Calculated properties

With HSE, we obtain for AgLa [Pm-3m] a volume of 28.2 Å³/atom. In the lab, it shows a volume of 26.58 Å³/atom (diffraction).
With r2SCAN+rVV10, we obtain for cubic ScNi2 [Fd-3m] a volume of 13.2 Å³/atom. Measurements on ScNi2 (Fd-3m) find a volume of 13.72 Å³/atom (diffraction).
Calculations on orthorhombic SrZnInGa2 [Imm2] with GGA-PBEsol yield a volume of 21.7 Å³/atom.
Calculations on orthorhombic gallium [Cmcm] with rev-vdW-DF2 yield a volume of 19.4 Å³/atom. As measured, it has a volume of 18.68 Å³/atom (257 K, diffraction).
Calculations on rhombohedral CdPbF6 [R-3] with SevenNet-l3i5 (machine-learned potential) yield a volume of 12.8 Å³/atom.
Calculations on V9Ti2Re [Cmmm] (+3% biaxial strain in the (010) plane) with GGA-PBEsol yield a volume of 13.8 Å³/atom.
With r2SCAN+D3(BJ)-ATM, we obtain for monoclinic Rb3NaAuICl2 [Pm] a volume of 36.2 Å³/atom.
With LAK, we obtain for NiAl4Si [P4/mmm] a volume of 16.4 Å³/atom.
Calculations on Mg3CdS3Se [Cm] with r²SCAN yield a volume of 24.2 Å³/atom.
Calculations on monoclinic SrP3 [C2/m] with HSE yield a volume of 22.4 Å³/atom.
Calculations on monoclinic Hg2SbPO4I2 [Pm] with HSE06+D3 yield a volume of 22.4 Å³/atom.
Calculations on TaNb2Si2 [P4/mbm] with GGA-PBEsol yield a volume of 15.5 Å³/atom.
With GGA-PBEsol, we obtain for tetragonal ordered Mg0.2Zn0.8S [I-4] a volume of 19.9 Å³/atom.
Calculations on orthorhombic ordered Si0.5Ge0.125Sn0.375 [Pmm2] (at 0.5 GPa) with GFN1-xTB (tight binding) yield a volume of 25.5 Å³/atom.
Calculations on Pd3TeSe5 [P3m1] with HSE06+D3(BJ) yield a volume of 19.2 Å³/atom.
With HSE, we obtain for tetragonal ordered Mg2.5Cd0.5Pt2Au [I4/mmm] (at 15 GPa) a volume of 14.9 Å³/atom.
With SevenNet-0 (machine-learned potential), we obtain for orthorhombic ZrNb5 [Cmmm] a volume of 19.0 Å³/atom.
With r²SCAN, we obtain for tetragonal Zr2N2O [I4/mmm] (remark: doubtful: two programs disagree under PBEsol) a volume of 17.8 Å³/atom.
Calculations on hexagonal strontia [P63/mmc] (started as wurtzite) with GGA-PBEsol yield a volume of 19.9 Å³/atom. Measurements on SrO (Fm-3m) find a volume of 17.01 Å³/atom (diffraction).
With vdW-DF3-opt1, we obtain for InGaSeTe [P3m1] (-1.5% biaxial strain in the (0001) plane) a volume of 29.1 Å³/atom.
With LDA, we obtain for Mg2CoAg [P4/mmm] a volume of 14.7 Å³/atom.
With PET-OMAD-S (machine-learned potential), we obtain for trigonal barium disilicide [P-3m1] (at 2 GPa) a volume of 23.7 Å³/atom. When BaSi2 (P-3m1) at ambient pressure is measured, the volume is 25.20 Å³/atom (diffraction).
With r²SCAN, we obtain for ZnTe [F-43m] a volume of 28.6 Å³/atom. In the lab, ZnTe (F-43m) shows a volume of 28.08 Å³/atom (diffraction).
With MS0, we obtain for tetragonal CaPdAlSi2 [I-4m2] (+1.2% biaxial strain in the (100) plane) a volume of 17.9 Å³/atom.